Calculated properties

At the DFT-PBEsol level, rhombohedral Ba2BiTaO6 (at 6 GPa) shows a calculated band gap of 2.26 eV. When Ba2BiTaO6 (R-3) is measured, the band gap is 3.2 eV (film, 40 nm, optical absorption).
At the HSE06+D3(BJ) level, SbS (C2/m, #12) shows a calculated band gap of 0.00 eV.
According to hybrid DFT (HSE06), Li2Pb2Se3 (C2/m, #12) (on the lattice of Li2Sn2Se3) has a calculated band gap of 0.59 eV.
At the DFT-PBEsol level, BaSr2Ag4 (Immm, #71) shows a calculated band gap of 0.00 eV.
At the HSE12s level, B-type scandium sesquioxide (at 6 GPa) shows a calculated band gap of 5.68 eV. Measurements on Sc2O3 (Ia-3) at ambient pressure find a band gap of 6.0 eV (approximate).
At the hybrid DFT (HSE06) level, YB12 (Fm-3m) shows a calculated band gap of 0.00 eV. When it is measured, the band gap is 0 eV (a metal, no gap).
At the DFT (r2SCAN) level, TiVNiSi3 (Amm2) shows a calculated band gap of 0.00 eV.
According to HISS, Zr4O2SbS (P-6m2, #187) has a calculated band gap of 0.00 eV.
According to DFT (r2SCAN), CTi2 (P-3m1, #164) has a calculated band gap of 0.00 eV.
According to WC, RbCdBiBr6 (P312, #149) (on the lattice of CsCdBiBr6) (remark: doubtful: it relaxed to a cell whose proportions differ from the given one's by over 8%) has a calculated band gap of 3.29 eV.
According to hybrid DFT (HSE06), Sr8RuPtO12 (R-3, #148) has a calculated band gap of 2.01 eV.
At the hybrid DFT (HSE06) level, K2SeCl2Br4 (I4/m) shows a calculated band gap of 2.81 eV.
At the hybrid DFT (HSE06) level, ordered Pb2Cu2Te0.5S0.5Se2 (P-1, #2) (-1.2% biaxial strain in the (100) plane) shows a calculated band gap of 0.33 eV.
At the HSE06+D3(BJ) level, WMo3S2Se6 (P3m1) shows a calculated band gap of 1.19 eV.
At the revTPSS level, Ge7Si2C (R3m, #160) shows a calculated band gap of 0.00 eV.
According to PBEsol+D3(BJ), CaAuAs (P-6m2, #187) (-1.2% uniaxial strain along [1-100]) has a calculated band gap of 0.00 eV.